First-principles data

PBEsol gives NbOTe (Cmmm) a calculated density of 7.199 g/cc, a mean NN distance of 2.294 Å, a unit-cell parameter a of 6.700 Å, a lattice parameter b of 9.974 Å, a c lattice constant of 3.266 Å and an average distance from the Te site to its 3 nearest neighbors of 2.757 Å.
PBE+D3(BJ) predicts that HfPtS4 (P2/m, No. 10) (-0.8% equibiaxial strain in (001)) (remark: doubtful) has a hole effective mass m_h* harmonically averaged over directions of 0.582 m_0.
PBEsol gives NiAs-type CrSb (P63/mmc) (no spin) a mean atomic volume of 18.0 Å³/atom. In experiments on CrSb (P63/mmc), the volume is 19.88 Å³/atom (diffraction).
HSE06 gives Ag6GeCrS8 (Pm, No. 6) (-2% equibiaxial strain in (010)) a theoretical minimum direct band gap of 1.060 eV.